{"compound": "ScIn2N3", "space_group": "P-3m1", "system": "-1% biaxial strain parallel to (0001)", "method": "HSE06", "calculated Eg [eV]": 2.27}
{"compound": "Zn3WN4", "space_group": "I-42m", "system": "-1% biaxial strain parallel to (100)", "method": "HSE06", "calculated smallest direct gap [eV]": 3.461}
{"compound": "HgSiS", "space_group": "Pmn21", "method": "r²SCAN", "cell volume per atom [A^3/atom]": 23.5}
{"compound": "PdP2O6", "space_group": "Pmna", "system": "under uniaxial strain of +3% in the [100] direction", "method": "r²SCAN", "cell volume per atom [A^3/atom]": 13.5, "lab value": "unstrained PdP2O6 (Pmna): volume = 13.41 Å³/atom (diffraction)"}
{"compound": "W4Ti2C3Si3", "space_group": "P3m1", "method": "PBEsol", "enthalpy of formation [eV per atom]": -0.25}
{"compound": "SrYAuS3", "space_group": "Cmcm", "method": "SCAN", "remark": "doubtful: it includes the strain energy of another functional's geometry", "enthalpy of formation [eV per atom]": -1.84}
{"compound": "TaPt2", "space_group": "Immm", "method": "TM", "DOS within ~0.2 eV of EF [states/eV per atom]": 0.508, "⟨vF⟩ [10⁵ m/s]": 6.216}
{"compound": "Cs2TaOBr4Cl", "space_group": "I4mm", "method": "LDA", "CBM effective mass [mₑ]": 0.82}